{"formula": "tetradymite (Bi2Te2S)", "sg": "R-3m", "case": "sheet, 2 layers", "xc": "HSEsol", "calculated band-gap energy [eV]": 1.02, "observed": "bulk Bi2Te2S (R-3m): band gap 0.22 eV (polycrystal, from the Seebeck coefficient against temperature)"}
{"formula": "alpha-Ga2O3(0001) slab", "case": "4.5 Å film", "xc": "PBE0@PBE", "calculated band-gap energy [eV]": 4.67, "observed": "bulk Ga2O3 (α, corundum, R-3c): band gap 5.1 eV"}